When As2SSe2 (C2/m) (0.5 GPa) is calculated with MN12-SX (remark: doubtful), the energy at which optical absorption first reaches 10 per micrometre is 1.694 eV.

When TlYbF3 (Pm-3m) is calculated with r²SCAN, the energy at which optical absorption first reaches 10 per micrometre is 5.040 eV, the reflectance at 589 nm is 7.794 %, the real part of the complex refractive index at 589 nm is 1.775, the Im(ñ) at 589 nm is 0.000, the real part of the complex refractive index at 193 nm is 2.166 and the Im(ñ) at 193 nm is 0.854.

We ran AK13 on γ-Ge3N4 (Fd-3m) and found that its energy at which optical absorption first reaches 10 per micrometre is 4.411 eV, its reflectance at 589 nm is 17.94 %, its real part of the complex refractive index at 589 nm is 2.469, its Im(ñ) at 589 nm is 0.000, its real part of the complex refractive index at 193 nm is 2.994 and its Im(ñ) at 193 nm is 0.849. When it is measured, the refractive index is 2.4 (Brillouin scattering combined with laser ultrasonics).

When SeO2 (Pmc21) is calculated with rev-vdW-DF2 (remark: doubtful: it relaxed to a cell whose proportions differ from the given one's by over 8%), the energy at which optical absorption first reaches 10 per micrometre is 3.808 eV, the reflectance at 589 nm is 16.61 %, the real part of the complex refractive index at 589 nm is 2.376, the Im(ñ) at 589 nm is 0.000, the real part of the complex refractive index at 193 nm is 1.776 and the Im(ñ) at 193 nm is 1.583. When SeO2 (P42/mbc) is measured, the refractive index is 1.76 (at 589 nm).

When SrCaSb4O8 (Cm) is calculated with rev-vdW-DF2, the energy at which optical absorption first reaches 10 per micrometre is 3.142 eV, the reflectance at 589 nm is 16.87 %, the real part of the complex refractive index at 589 nm is 2.394, the Im(ñ) at 589 nm is 0.000, the real part of the complex refractive index at 193 nm is 1.882 and the Im(ñ) at 193 nm is 1.080.

When Cd5BeSSe5 (P3m1) is calculated with r²SCAN, the energy at which optical absorption first reaches 10 per micrometre is 3.056 eV, the reflectance at 589 nm is 20.90 %, the real part of the complex refractive index at 589 nm is 2.668, the Im(ñ) at 589 nm is 0.198, the real part of the complex refractive index at 193 nm is 2.419 and the Im(ñ) at 193 nm is 1.696.

When YBiCu2Te4 (P2/m) is calculated with SCAN0, the energy at which optical absorption first reaches 10 per micrometre is 3.004 eV, the reflectance at 589 nm is 31.75 %, the real part of the complex refractive index at 589 nm is 3.581, the Im(ñ) at 589 nm is 0.000, the real part of the complex refractive index at 193 nm is 1.590 and the Im(ñ) at 193 nm is 2.128.

We ran DD-r2SCANH on NaCuSe (Cmme) (biaxial ε∥ = +1%, (001) plane) and found that its energy at which optical absorption first reaches 10 per micrometre is 4.517 eV, its reflectance at 589 nm is 14.09 %, its real part of the complex refractive index at 589 nm is 2.202, its Im(ñ) at 589 nm is 0.000, its real part of the complex refractive index at 193 nm is 1.986 and its Im(ñ) at 193 nm is 1.678.

We ran r²SCAN on LiCa2AgCl6 (R3) and found that its energy at which optical absorption first reaches 10 per micrometre is 5.672 eV, its reflectance at 589 nm is 8.114 %, its real part of the complex refractive index at 589 nm is 1.797, its Im(ñ) at 589 nm is 0.000, its real part of the complex refractive index at 193 nm is 2.230 and its Im(ñ) at 193 nm is 0.275.

We ran TPSS on AgAuS (Ima2) and found that its energy at which optical absorption first reaches 10 per micrometre is 1.484 eV, its reflectance at 589 nm is 32.25 %, its real part of the complex refractive index at 589 nm is 3.351, its Im(ñ) at 589 nm is 0.925, its real part of the complex refractive index at 193 nm is 1.610 and its Im(ñ) at 193 nm is 1.573.

We ran GGA-PBEsol on Fr2TeCl6 (Fm-3m) (biaxial ε∥ = +0.8%, (110) plane) and found that its energy at which optical absorption first reaches 10 per micrometre is 2.928 eV, its reflectance at 589 nm is 15.30 %, its real part of the complex refractive index at 589 nm is 2.285, its Im(ñ) at 589 nm is 0.000, its real part of the complex refractive index at 193 nm is 1.434 and its Im(ñ) at 193 nm is 0.137.

When palmierite-type barium orthovanadate (-0.5% strain applied along the [1-100] axis) is calculated with HSE, the energy at which optical absorption first reaches 10 per micrometre is 5.525 eV, the reflectance at 589 nm is 11.00 %, the real part of the complex refractive index at 589 nm is 1.992, the Im(ñ) at 589 nm is 0.000, the real part of the complex refractive index at 193 nm is 2.101 and the Im(ñ) at 193 nm is 0.504.